Computed values

LDA predicts that Sr₂MoCrO₆ [P4/mmm, #123] (remark: not the ground state) has a V/N of 11.4 Å3/atom.

MACE-MPA-0 (machine-learned potential) gives In₂AlGaP₂As₂ [Fmm2, #42] a V/N of 25.0 Å3/atom.

As measured, PbFCl (P4/nmm) at ambient pressure has a band gap of 5.2 eV (single crystal, reflection spectroscopy). HSE06@PBE predicts that matlockite (PbFCl) [P4/nmm, #129] (external pressure of 1 GPa) has a calculated minimum direct band gap of 4.508 eV.

MACE-MPA-0 (machine-learned potential) predicts that InPbTe2 [P4/mmm] has a lowest Γ-point phonon frequency excluding acoustic modes (imaginary reported as negative) of 23.39 cm⁻¹.

LAK predicts that TiCr₃Al₂C₂ [P3m1, #156] has a calculated energy gap of 0.00 eV.

In the lab, CoB (Pnma) shows a melting point of 1733 K. r²SCAN gives CoB [Pnma, #62] a melting point of 1882 K.

GGA-PBEsol gives Ga₄TeSeS₂ [Ama2, #40] a V/N of 22.3 Å3/atom.

HSE03 gives GeSi2N4 [R3m] (-1.5% uniaxial strain along [0001]) a calculated minimum direct band gap of 3.649 eV.

GGA-PBEsol gives Nb5C2N3 [C2/m] a DOS within ~0.2 eV of EF of 0.422 states/eV per atom.

When unstrained SiC (P63mc) is measured, the volume is 10.34 Å³/atom (diffraction). Vashishta (force field) gives 2H-SiC [P6₃mc, #186] ((0001) biaxial strain, ε = +0.75%) a V/N of 10.3 Å3/atom.

LDA gives MnFeCo₆ [P4/mmm, #123] ([110] axis strained by -2.4%, remaining dimensions unchanged) a DOS within ~0.2 eV of EF of 1.537 states/eV per atom, a DOS spin polarization near EF of 23.32 %, a maximum site-projected spin moment of 1.841 Bohr magnetons and an applied uniaxial stress (σ > 0 for tension) of -15.06 GPa.

GGA-PBEsol gives Ba₃GeS₄ [Pm3̄m, #221] an elastic constant C44 of 16.34 GPa, a Poisson's ratio (Voigt–Reuss–Hill average) of 0.278, a longitudinal sound velocity vl (polycrystalline) of 4.405 km/s, an isotropic aggregate VS of 2.444 km/s and an elastic-constant Debye temperature TD of 262.3 K.

r²SCAN gives In₂SiGeO₇ [Cm, #8] (cell parameters taken from Y₂SiGeO₇) an electron effective mass m* of 0.29 m0.

MEAM (force field) predicts that Ti [Fm-3m] (at 2 GPa) has a H − H(P6/mmm) of -96.54 meV/atom.

revPBE predicts that MgCoO₂ [P3m1, #156] (remark: not the ground state) has a maximum site-projected spin moment of 2.368 Bohr magnetons.

GGA-PBEsol gives Fe₂PtNi₅ [Cmmm, #65] a lattice parameter along the a axis of 7.141 Å, a b of 7.144 Å, a c of 3.544 Å, a density ρ of 11.03 g cm⁻³ and a mean nearest-neighbour (NN) spacing of 2.468 Å.

MACE-MPA-0 (machine-learned potential) predicts that SrV₂As₂ [P3̄m1, #164] has a lowest Γ-point phonon frequency excluding acoustic modes (imaginary reported as negative) of 60.06 cm⁻¹.

LDA gives 2H-AgInO₂ [P6₃/mmc, #194] (under biaxial strain of -3% in the (0001) plane, other dimensions fixed) an energy difference ΔE with respect to the unstrained lattice of 22.87 meV/atom and an average in-plane stress (tensile positive) of -9.106 GPa.

GGA-PBEsol predicts that BaSrSb₄O₁₂ [P2/m, #10] (+0.75% axial strain in the [100] direction) has a lattice parameter along the a axis of 5.363 Å, a b of 9.194 Å, a c of 5.581 Å, a density ρ of 5.455 g cm⁻³, a mean nearest-neighbour (NN) spacing of 2.075 Å and a shortest center-to-vertex distance in the Sb coordination polyhedron of 1.997 Å.

As measured, Ge3N4 (Fd-3m) has a highest zone-centre phonon of 856 cm⁻¹ (powder, Raman spectroscopy). revPBE gives phenacite-type Ge₃N₄ (remark: without LO-TO splitting) a highest-frequency Γ mode without LO–TO splitting of 849 cm⁻¹.

GGA-PBEsol gives Pb3HfTi2O9 [Pm] (remark: doubtful) a directionally averaged hole effective mass (harmonic mean) of 0.504 m0.

GGA-PBEsol gives PdZnP₄ [Pc, #7] (-2% axial strain in the [001] direction) a longest P bond length in the first coordination shell of 2.418 Å and an average transverse strain of 0.523 %.

GGA-PBEsol gives Sr₃Ga [Fm3̄m, #225] an elastic constant C44 of 11.86 GPa and a Poisson's ratio (Voigt–Reuss–Hill average) of 0.355.

GGA-PBEsol gives SrTiO₃ [R3m, #160] (cell parameters taken from BaTiO₃) a mean nearest-neighbour (NN) spacing of 2.040 Å and a mean distance between the strontium site and the 12 closest atoms of 2.833 Å.